Calculated properties

orthorhombic Na2Pt3O4 [Immm]; MACE-MPA-0 (machine-learned potential); V/N: 12.8 Å³/atom
tetragonal Mn3Au5 [P4/mmm]; PBEsol; magnetic moment: 1.51 μ_B/atom
tetragonal Cs3Cu2Cl3IBr [I-4m2]; HSE06; calculated E_gap: 2.28 eV
tetragonal MnFe [P4/mmm]; RPA@PBEsol (remark: doubtful: it includes the strain energy of another functional's geometry); formation enthalpy: 0.17 eV/atom
rhombohedral LuSiO [R-3m], shear strain of +1.12% between the [11-20] and [1-100] directions; PBEsol (remark: doubtful); electron band mass: 0.27 m_e
As2Se3 (arsenic triselenide), two-dimensional crystal, biaxial in-plane strain ε = +1.2%; r2SCAN; E_vac − E_VBM: 5.32 eV
rhombohedral CaTl2Se2O8 [R-3m]; HISS+SOC (remark: without LO-TO splitting); highest Γ-point phonon frequency: 974 cm⁻¹
trigonal TiSnPtSe6 [P3m1]; r2SCAN+rVV10; density of states within about 0.2 eV of the Fermi energy: 0.143 states/eV per atom
Ti3Cr5 [Cmmm]; PET-OMat-S (machine-learned potential); incompressibility: 105 GPa
Cd4Mg3S2Se5 [R3m]; HSE06; calculated E_gap: 0.92 eV
Mg3ZnV2O8 [R-3m], +2.4% uniaxial strain along [0001]; r2SCAN; magnetic moment: 0.14 μ_B/atom
orthorhombic TiMo5 [Cmmm], fixed HfMo5 cell; HSE06; incompressibility: 210 GPa
AuZn [P21/m]; r2SCAN; V/N: 15.7 Å³/atom [lab value: AuZn (Pm-3m): volume = 15.48 Å³/atom (diffraction)]
cubic USb (uranium antimonide) [Pm-3m]; r2SCAN; calculated E_gap: 0.00 eV [lab value: USb (NaCl type, Fm-3m): band gap = 0 eV (metallic, no gap)]
tetragonal BeCu2GeS4 [I-4], -1.5% equibiaxial strain in (001), other strain components zero; PBEsol; strong-absorption edge at α = 10 × 10⁴ cm⁻¹: 1.760 eV; optical reflectivity at a wavelength of 589 nm: 32.61 %; refractive index at a wavelength of 589 nm: 3.121; 589 nm extinction coefficient: 1.241; refractive index at a wavelength of 193 nm: 2.457; 193 nm extinction coefficient: 1.698
YCuTe2 [C2/m]; HSE12s (remark: without LO-TO splitting); highest Γ-point phonon frequency: 186 cm⁻¹
monoclinic ZrO2 [P21/c], +2.25% shear strain between [100] and [010]; HSE06; calculated E_gap: 5.30 eV [lab value: unstrained ZrO2 (monoclinic, P21/c): band gap = 5.83 eV (direct)]
orthorhombic YInPt2O7 [Imma]; HSE06 (remark: doubtful); hole conductivity effective mass (directional harmonic mean): 1.478 m_e
monoclinic NbRu3O8 [C2/m]; PBEsol; V/N: 10.7 Å³/atom
MnRu2Sb [Fm-3m]; HSE06; V/N: 14.9 Å³/atom
tetragonal AlPt [P4/mmm]; SCAN+rVV10; density of states within about 0.2 eV of the Fermi energy: 0.312 states/eV per atom; mean magnitude of the group velocity on the Fermi surface: 10.56 10⁵ m/s
tetragonal Mn2CoGe [P4/mmm], under biaxial strain of -1.5% in the (001) plane; PBEsol; strain along the (001) plane normal: 1.516 %
monoclinic SrGe3Te4 [Pm]; r2SCAN; V/N: 30.6 Å³/atom
CrCo2 [Pnma]; r2SCAN; incompressibility: 292 GPa
rhombohedral NdZnPO [R-3m]; MACE-MPA-0 (machine-learned potential); V/N: 18.0 Å³/atom
monoclinic Tl3V2CrO6 [C2/m]; PBE+U; V/N: 15.6 Å³/atom
Hf3ZrRu4 [Fmmm]; PET-OMAD-S (machine-learned potential); V/N: 16.6 Å³/atom
monoclinic ordered TiSe0.75S0.25 [C2], fixed Zr4Se3S cell; PBEsol; calculated E_gap: 0.00 eV
cubic Ru6CoAl [Pm-3]; PBEsol; calculated E_gap: 0.00 eV
MoFeIrSi [R3m]; PBEsol; formation enthalpy: -0.30 eV/atom
tetragonal WCu2Zn [P4/mmm]; PET-OMat-S (machine-learned potential); formation enthalpy: 0.13 eV/atom
cubic TaIrCoCu [F-43m]; MACE-MPA-0 (machine-learned potential); elastic stiffness c11: 220.7 GPa; elastic stiffness c12: 225.8 GPa; elastic stiffness c44: 124.1 GPa